Within r²SCAN+rVV10, Li2CoS2 (P42/nmc) is found to have a volume of 16.3 Å³ per atom.
Within HSE, tetragonal BeMoO₄ (I4̄, no. 82) is found to have a computed least direct gap of 5.70 eV.
Within r²SCAN, hcp Y (P63/mmc) (no spin) is found to have a volume of 33.5 Å³ per atom. Experiment gives Y (P63/mmc) a volume of 33.79 Å³/atom (diffraction).
Within r²SCAN, monoclinic Eu₂BN₂I (C2/m, no. 12) is found to have a volume of 23.7 Å³ per atom.